* SrIr2Ge2 (Fmmm): r²SCAN volume 19 Å³ per atom
* alpha-Sn (Fd-3m), +1.2% biaxial strain in the (001) plane: GFN1-xTB (tight binding) volume 35 Å³ per atom; vs experimental value: unstrained Sn (Fd-3m): volume = 34.19 Å³/atom (diffraction)
* CaCd₃O₄ (#221): vdW-DF3-opt1 volume 13 Å³ per atom
* ZnHfO₃ (#161), under uniaxial strain of +1.5% in the [11̄00] direction: r²SCAN volume 12 Å³ per atom
* TeSe₂ (#12): optPBE-vdW volume 29 Å³ per atom
* LaRu₂As₂ (#139): r²SCAN volume 19 Å³ per atom
* Cd₂Si (#225): HSE06 volume 22 Å³ per atom
* Nb₆C₃N (#146): r2SCAN+SOC volume 13 Å³ per atom
* Cd3Zn3SeTe5 (P3m1), at 1 GPa: PET-MAD-S 1.6 (machine-learned potential) volume 30 Å³ per atom
* Y2In2GaN5 (R-3m), -1.5% biaxial strain in the (10-10) plane: PBEsol volume 12 Å³ per atom
* Sr2LuAsO6 (C2/m): SevenNet-0 (machine-learned potential) volume 13 Å³ per atom
* GaAl4Sb5 (Imm2): N12 volume 29 Å³ per atom
* niobium monoxide (#221): SevenNet-0 (machine-learned potential) volume 13 Å³ per atom; vs experimental value: volume = 12.44 Å³/atom (diffraction)
* CaZrGa (#129): WC volume 25 Å³ per atom
* M-yttrium tantalate (#15), under uniaxial strain of +2% in the [100] direction: PET-OMAD-S (machine-learned potential) volume 12 Å³ per atom; vs experimental value: unstrained YTaO4 (P2/c): volume = 12.22 Å³/atom (diffraction)
* bismuth niobate (#88): r²SCAN volume 13 Å³ per atom; vs experimental value: BiNbO4 (P-1): volume = 13.55 Å³/atom (diffraction)